When Zn2SSe (#156) ((0001)-plane biaxial strain: +2%) is calculated with Stillinger-Weber (force field), the min. optical phonon freq. at Γ (imag. as negative) is 97.67 1/cm.

We ran EAM (force field) on FeNi6Al (#123) and found that its min. optical phonon freq. at Γ (imag. as negative) is 121.8 1/cm.

When AlGa3P4 (#215) ((001)-plane biaxial strain: -2.4%) is calculated with PET-MAD-S 1.6 (machine-learned potential), the volume is 19.8 Å³ per atom.

When TiZr2SiO8 (#82) is calculated with DFT (LDA) (remark: doubtful: it includes the strain energy of another functional's geometry), the formation energy is -3.68 eV/atom.

We ran WC on rhombohedral Al4C3 (#166) ((0001)-plane biaxial strain: +1.5%) and found that its orientationally averaged effective hole mass (harmonic average) is 0.709 m_e.

We ran PBE+U on Sr2BiVO6 (#107) and found that its total magnetic moment per atom is 0.00 Bohr magnetons per atom.

We ran DFT-PBE on TaNb2MoC3 (#160) and found that its volume is 12.2 Å³ per atom.

When GeSc2Se2Te2 (R3m) (+3% biaxial strain in the (0001) plane) is calculated with rVV10, the ε⊥ (normal to the (0001) plane) is -2.200 %.

We ran DFT-PBEsol on o-HfO2 (#29) (+3% (001) biaxial strain, out-of-plane dimension fixed) and found that its average nearest-neighbour interatomic distance is 2.073 Å, its smallest first-neighbour distance of hafnium is 2.054 Å and its maximum distance from Hf to its first-shell neighbors is 2.383 Å.

When Sn3SiO8 (#65) is calculated with DFT-r2SCAN, the electron effective mass is 0.25 m_e.

When SiGe (#119) is calculated with DFT-PBE, the formation energy is 0.35 eV/atom.

We ran LAK on InVO3 (R3c) (-1.2% uniaxial strain along [0001]) and found that its total magnetic moment per atom is 0.40 Bohr magnetons per atom.

When SbTe4 (P4/mcc) is calculated with PET-OMAD-S (machine-learned potential), the volume is 30.9 Å³ per atom.

We ran MACE-MPA-0 (machine-learned potential) on Zn3HgTe4 (Amm2) (Ima2 order) and found that its formation energy is -0.41 eV/atom.

When In3GaN3As (#156) is calculated with DFT-r2SCAN, the min. optical phonon freq. at Γ (imag. as negative) is 35.29 1/cm.

When Cu3In4Sn (#99) is calculated with PBE+D3(BJ), the formation energy is 0.11 eV/atom.

We ran DFT (LDA) on ScAlN2 (#123) (remark: doubtful) and found that its orientationally averaged electronic relative permittivity εr,∞ is 9.899.

We ran DFT-PBEsol on B2 FeRh (Pm-3m) (-1.5% biaxial strain in the (001) plane) and found that its D(E) averaged from about 0.2 eV below to about 0.2 eV above EF is 1.044 states/eV per atom, its mean Fermi speed is 3.024 10⁵ m/s, its spin polarization ratio near the Fermi energy is -70.43 %, its maximum local spin moment is 3.119 μB, its energy relative to the unstrained structure is 4.353 meV atom⁻¹ and its average in-plane stress (tensile positive) is -3.291 GPa. Measurements on unstrained FeRh (CsCl type, Pm-3m) find an ordered moment of 3.3 μB (for Fe, antiferromagnetic phase, neutron diffraction).

We ran SevenNet-l3i5 (machine-learned potential) on Ni2SeS (#187) (+1% axial strain in the [1-100] direction) and found that its energy relative to the unstrained structure is 0.012 meV atom⁻¹ and its uniaxial tensile stress (negative in compression) is -0.002 GPa.

When InAlO3 (#194) (+1% (0001) biaxial strain, out-of-plane dimension fixed) is calculated with PBE+D3(BJ), the calculated minimum direct band gap is 2.559 eV.

We ran GFN1-xTB (tight binding) on NbWS4 (#187) ((0001)-plane biaxial strain: -1%) and found that its D(E) averaged from about 0.2 eV below to about 0.2 eV above EF is 0.715 states/eV per atom, its energy relative to the unstrained structure is 1.806 meV atom⁻¹ and its average in-plane stress (tensile positive) is -1.970 GPa.

We ran DFT-PBE on Cu6InAuS4 (#148) (remark: doubtful: it includes the strain energy of another functional's geometry) and found that its formation energy is 0.09 eV/atom.

We ran MACE-MPA-0 (machine-learned potential) on ScGaAl2O6 (#146) (remark: without LO-TO splitting) and found that its ω_max(Γ) is 684 1/cm.

When GeS (#160) ((0001)-plane biaxial strain: +0.75%) is calculated with GW (G₀W₀@PBE) (remark: doubtful: the step to a band edge, which was taken from another method's bands, may not hold here), the calculated minimum direct band gap is 0.236 eV. In the lab, unstrained GeS (Pnma) shows a smallest direct gap of 1.6 eV (single crystal, room-temperature absorption).